LaSbS2F2 (Pmn21)
functional: optB88-vdW
conduction-band effective mass: 0.56 mₑ

3R-silver indium oxide
functional: HSE06 hybrid DFT
theoretical VBM–CBM gap: 1.62 eV
expt.: band gap 2.1 eV (3-layer polytype, powder, diffuse reflectance)

Mg2CdZn3Te6 (P3m1)
functional: r2SCAN meta-GGA
lowest zone-centre optic mode frequency (negative when imaginary): 20.51 1/cm
mean clamped-ion dielectric constant: 6.637
n_avg (long-wavelength limit, mean over directions): 2.576

Al4BNAs4 (R3m)
functional: r2SCAN meta-GGA
theoretical Eg (direct): 0.166 eV

LuAsO4 (I41/a)
functional: HSE12s
theoretical Eg (direct): 6.340 eV

PbBi2HfO6 (R3)
functional: MACE-MPA-0 (machine-learned potential)
formation energy from the elements: -1.98 eV per atom

Ga3AlPAs3 (R3m), on the lattice of In3AlPAs3
functional: DFT (PBEsol)
remark: without LO-TO splitting
top zone-centre optical mode: 310 1/cm

B19 MoPt, -1.6% biaxial strain in the (010) plane
functional: HSE06 hybrid DFT
electronic density of states near the Fermi level (within about 0.2 eV): 0.423 states/eV per atom
mean Fermi velocity ⟨vF⟩: 5.382 10⁵ m/s
strain energy: 17.19 meV atom⁻¹
mean biaxial stress (tension positive): -11.79 GPa